First-principles data

Calculations on a 2D form of GeSSe with HSE06 hybrid DFT yield a calculated smallest direct gap of 1.418 eV.
Calculations on Rb2LiRhF6 [P-3m1] with DFT (PBE) yield a calculated smallest direct gap of 2.288 eV.
Calculations on Cs2NaAlCl6 [Fm-3m] with HSE06 hybrid DFT yield a calculated smallest direct gap of 5.596 eV.
Calculations on ZrHfO4 [I4_1/a] with GLLB-SC yield a calculated smallest direct gap of 7.410 eV.
Calculations on W2Mo2S3Se5 [P3m1] with PBE+D3(BJ) yield a calculated smallest direct gap of 1.090 eV.
Calculations on rutile GeO2 [P42/mnm] with HSE06@PBE yield a calculated smallest direct gap of 2.956 eV. As measured, it has a band gap of 4.68 eV (rutile, 10 K, optical absorption).
With HSE06@PBE, we obtain for beta-NaS (+1% (0001) biaxial strain) a calculated smallest direct gap of 2.349 eV.
With DFT (PBEsol), we obtain for AgNa4Cl5 [Immm] (-3% biaxial strain in the (001) plane) a calculated smallest direct gap of 3.069 eV.
Calculations on LaYLu2O6 [Pm] with r2SCAN meta-GGA yield a calculated smallest direct gap of 4.069 eV.
Calculations on Ga3AlAs4 [Cm] (-4.5% (010) biaxial strain, out-of-plane dimension fixed) with HSE06@PBE yield a calculated smallest direct gap of 1.470 eV. When Ga0.75Al0.25As (alloy, F-43m) is measured, the band gap is 1.81 eV (film, 300 K, direct, reflectivity).
Calculations on InGa3Se3S [P3m1] with r2SCAN+rVV10 yield a calculated smallest direct gap of 1.280 eV.
Calculations on marcasite-type OsP2 [Pnnm] with PBE0 yield a calculated smallest direct gap of 2.566 eV.
Calculations on C5Si [P3m1] (-1.5% (0001) biaxial strain) with PBE0 yield a calculated smallest direct gap of 4.893 eV.
With rSCAN, we obtain for Sc2Al2BN5 [R3m] a calculated smallest direct gap of 2.475 eV.
With BLYP+D3(BJ), we obtain for Cu2InGaO4 [P-6m2] (+1.5% uniaxial strain parallel to [0001]) a calculated smallest direct gap of 0.705 eV.
Calculations on Mg4ZrHfO8 [C2/m] with DFT (PBEsol) yield a calculated smallest direct gap of 4.052 eV.
Calculations on Al3P2As [Imm2] with HSE06@PBE yield a calculated smallest direct gap of 2.282 eV.
With DFT (PBE), we obtain for Ge3Si [R-3m] (+1% (0001) biaxial strain) a calculated smallest direct gap of 0.197 eV.
With DFT (PBE), we obtain for Al2AsSb [R3m] (+1.6% (0001) biaxial strain, out-of-plane dimension fixed) a calculated smallest direct gap of 0.257 eV.
Calculations on Ga2AlN3 [P3m1] (12 GPa) with DFT (PBE) yield a calculated smallest direct gap of 2.562 eV. In the lab, Ga2AlN3 (alloy, P63mc) shows a band gap of 4.09 eV (film, photoluminescence peak).
Calculations on hexagonal GeSb4Te7 [P-3m1] (-1% (0001) biaxial strain) with HSE06@PBE (remark: doubtful: the step to a band edge, which was taken from another method's bands, may not hold here) yield a calculated smallest direct gap of 0.280 eV.
With r2SCAN+rVV10, we obtain for geikielite (MgTiO3) [R-3] (9 GPa) a calculated smallest direct gap of 4.197 eV. In experiments on MgTiO3 (geikielite, R-3) at ambient pressure, the band gap is 3.7 eV.
With HSE06 hybrid DFT, we obtain for GeSiO4 [F-43m] a calculated smallest direct gap of 6.049 eV.
Calculations on Cd2Sc2AlGaO8 [Pm] with HSE06 hybrid DFT yield a calculated smallest direct gap of 3.578 eV.
With GW (G0W0 from PBEsol), we obtain for TiWO5 [I4mm] (16 GPa) a calculated smallest direct gap of 2.380 eV.
With DFT (PBE), we obtain for K2YCuI6 [Fm-3m] a calculated smallest direct gap of 2.095 eV.
With PBE0@PBE, we obtain for GaAl4P5 [Cm] (+1% biaxial strain in the (001) plane) a calculated smallest direct gap of 3.315 eV.
Calculations on SnGeO4 [Pnc2] with HSE06 hybrid DFT yield a calculated smallest direct gap of 3.249 eV.
With RPBE, we obtain for Ga2BP3 [Imm2] (-3% (001) biaxial strain) a calculated smallest direct gap of 1.146 eV.
With HSE06@PBE, we obtain for Zr3Ge3N8 [P-6] a calculated smallest direct gap of 2.777 eV.
With GW (G0W0 from PBE), we obtain for Al4P3As [Amm2] a calculated smallest direct gap of 2.146 eV.
With r2SCAN+rVV10, we obtain for 2H-MoTe2 [P63/mmc] (+2% uniaxial strain along [11-20], other dimensions held) a calculated smallest direct gap of 1.004 eV. As measured, MoTe2 (P63/mmc) has a smallest direct gap of 1.06 eV (roughly, as the A exciton's energy, at an unstated temperature, by spectroscopic ellipsometry, on exfoliated multilayer flakes).